DFT results

| crystal | symmetry | experiment | functional | remark | maximum zone-center phonon frequency (no LO-TO splitting) [1/cm] |
|---|---|---|---|---|---|
| Ge3Si7 | I-4m2 | Ge3Si7 (alloy, Fd-3m): highest zone-centre phonon = 499 cm⁻¹ (film, Raman) | GFN1-xTB (tight binding) | without LO-TO splitting | 438 |